Computed values

At the PET-OMat-S (machine-learned potential) level, Co3PtSe4S4 (space group C2/m) (remark: doubtful: it includes the strain energy of another functional's geometry) shows a formation enthalpy of -0.30 eV atom⁻¹.
At the SevenNet-l3i5 (machine-learned potential) level, Cr2W5 (space group C2/m) (+2.4% biaxial strain in the (010) plane) shows a cell volume per atom of 15.1 Å³/atom.
At the GFN1-xTB (tight binding) level, zincblende GaN shows a cell volume per atom of 12.9 Å³/atom. As measured, GaN (P63mc) has a volume of 11.52 Å³/atom (diffraction).
According to DD-r²SCANH, CuTaF6 (space group P4_2/mcm) (on the lattice of NaTaF6) has a calculated band-gap energy of 5.56 eV.
According to HSE06, MoAu7 (space group P-6m2) (remark: without LO-TO splitting) has a highest-frequency Γ mode without LO–TO splitting of 178 cm⁻¹.
According to HSE06, H4MnNBr3 (space group P6_3) (remark: not the ground state) has a calculated band-gap energy of 4.02 eV.
At the PBEsol level, HgInPSe (space group R3m) shows a K_0 of 59 GPa.
According to HSE06+D3, C14H24Ge2 (space group C2/m) has a calculated band-gap energy of 5.73 eV.
According to CHGNet 0.3.0 (machine-learned potential), rocksalt HfN (space group Fm-3m) has a G_VRH of 45.01 GPa, a Hill Young's modulus E_H of 127.3 GPa, a single-crystal elastic constant C11 of 324.8 GPa, a single-crystal elastic constant C12 of 210.0 GPa, a single-crystal elastic constant C44 of 38.22 GPa and a ν_VRH of 0.414. When it is measured, the shear modulus is 202 GPa (cubic), the Young's modulus is 530 GPa (fcc), the C11 is 679 GPa (295 K, neutron scattering), the C12 is 119 GPa (295 K, neutron scattering), the C44 is 150 GPa (295 K, neutron scattering) and the Poisson's ratio is 0.25 (cubic).
At the LDA level, YCo (space group Cmcm) shows a density of states within about 0.2 eV of the Fermi energy of 1.082 states/eV per atom and a Fermi velocity averaged over the Fermi surface of 1.686 10⁵ m/s.
According to r²SCAN+D3(BJ), C10H6Cl2N2O4 (space group P-1) (+2% biaxial strain in the (001) plane) has a lattice constant a of 4.817 Å, a cell length b of 5.964 Å, a c of 10.31 Å, a calculated density of 1.695 g cm⁻³, a mean nearest-neighbour distance of 1.213 Å and a shortest Cl–neighbor distance in the first coordination shell of 1.724 Å. As measured, C10H6Cl2N2O4 (P-1) has a = 4.782, b = 5.826, c = 10.702 Å (single crystal, 150 K, single-crystal X-ray diffraction, on the paper's own axes).
At the PBEsol level, L10 NiFe (space group P4/mmm) (remark: not the ground state) shows a cell volume per atom of 10.6 Å³/atom. Experimentally, it has a volume of 11.49 Å³/atom (diffraction).
According to r2SCAN, Ba2CaRuS6 (space group I4/m) has a calculated band-gap energy of 0.16 eV.
At the evGW@r²SCAN level, Zn2BiSbO6 (space group R-3) shows a strong-absorption edge at α = 10 × 10⁴ cm⁻¹ of 4.941 eV, an optical reflectivity at a wavelength of 589 nm of 11.81 %, a n at 589 nm of 2.047, an optical constant k at λ = 589 nm of 0.000, a n at 193 nm of 2.517 and an optical constant k at λ = 193 nm of 0.925.
At the PBEsol level, Ca2Ni3CuSnSi (space group P3m1) shows a K_0 of 71 GPa.
According to r2SCAN, CdSiN2 (space group I-42d) (-1.2% biaxial strain in the (001) plane) has a conduction-band effective mass of 0.32 m_e.
At the PBEsol level, Sr2AlNbO6 (space group Fm-3m) (+1.5% biaxial strain in the (001) plane) (remark: doubtful) shows a harmonic average of the effective mass of holes over crystal directions of 1.163 m_e.
According to HSE06+D3, C2As2F12N2Te4 (space group P2_1/c) (at 0.5 GPa) (remark: doubtful) has a harmonic average of the effective mass of holes over crystal directions of 4.683 m_e.
At the r2SCAN level, In6AlP5Sb2 (space group R3m) (-2.4% biaxial strain in the (0001) plane) shows an E_strain of 13.15 meV atom⁻¹ and a mean in-plane normal stress in the tension-positive convention of -3.269 GPa.
At the r²SCAN+rVV10 level, Ta2WVS8 (space group P3m1) shows a lattice constant a of 3.257 Å, a c of 24.60 Å, a calculated density of 6.271 g cm⁻³ and a mean nearest-neighbour distance of 2.428 Å.
At the PBEsol level, NbW3NiSi7 (space group Pmm2) shows a formation enthalpy of 0.03 eV atom⁻¹.
According to PBEsol, PdNi2Al (space group P4/mmm) has a lowest zone-center optical phonon frequency (negative if imaginary) of 154.2 cm⁻¹.
According to r2SCAN, Zr4Mg (space group C2/m) has a density of states within about 0.2 eV of the Fermi energy of 1.038 states/eV per atom.
According to r2SCAN, Ag3POS3 (space group Cm) (on the lattice of Ag3POSe3) has a calculated band-gap energy of 1.14 eV.